First-principles data

A substitutional Cd impurity at the Al site in barium silver aluminum hydride (BaAgAlH₆) (F4̄3m, no. 216) (substitution level 1/4) was studied in GGA-PBEsol, where its length of lattice vector a equals 7.716 angstrom, its average distance from the dopant site to its 6 nearest neighbors equals 2.024 angstrom and its lattice volume change on a per-atom basis equals 1.992 %. Within r2SCAN meta-GGA, BaCo2P4 (I4/mmm) is found to have a length of lattice vector a of 6.580 angstrom, a length of lattice vector c of 5.528 angstrom, a mass per unit volume of 5.261 g/cm³, a mean nearest-neighbor separation of 2.317 angstrom and a mean separation ⟨d⟩ between barium and its 24 closest neighbors of 3.487 angstrom. A substitutional Mn impurity at the Ni site in Ti₂Ni₂Zn₃ intermetallic (R3̄m, no. 166) (substitution level 1/8) was studied in r2SCAN meta-GGA, where its length of lattice vector a equals 4.238 angstrom, its length of lattice vector c equals 18.65 angstrom, its average distance from the dopant site to its 11 nearest neighbors equals 2.595 angstrom and its lattice volume change on a per-atom basis equals 0.459 %. WTa₃Ca₃N₇Cl (R3m, no. 160) (long dopant–dopant distance) was studied in r2SCAN meta-GGA, where its length of lattice vector a equals 6.332 angstrom, its length of lattice vector c equals 34.99 angstrom and its shortest Cl–Cl distance equals 4.741 angstrom. Within r2SCAN meta-GGA, a substitutional Fe impurity at the Sn site in IrSn intermetallic (P3̄m1, no. 164) (substitution level 1/18) is found to have a length of lattice vector a of 3.970 angstrom, a length of lattice vector c of 5.634 angstrom, an average distance from the dopant site to its 6 nearest neighbors of 2.588 angstrom and a lattice volume change on a per-atom basis of -0.943 %. Within r2SCAN meta-GGA, indium gallium arsenide (In₃GaAs₄) (Amm2, no. 38) is found to have a length of lattice vector a of 4.239 angstrom, a b of 16.94 angstrom and a length of lattice vector c of 12.02 angstrom. Within r2SCAN meta-GGA, a substitutional Hg impurity at the In site in Ca₂Zn₃In intermetallic (Cm, no. 8) (substitution level 1/4) is found to have a length of lattice vector a of 10.70 angstrom, a b of 4.588 angstrom, a length of lattice vector c of 7.386 angstrom, an average distance from the dopant site to its 10 nearest neighbors of 3.049 angstrom and a lattice volume change on a per-atom basis of -0.566 %. Within r2SCAN meta-GGA, Heusler GaNi₂V is found to have a length of lattice vector a of 5.741 angstrom. In experiments on GaNi2V (Fm-3m), a = 5.806 Å (diffraction).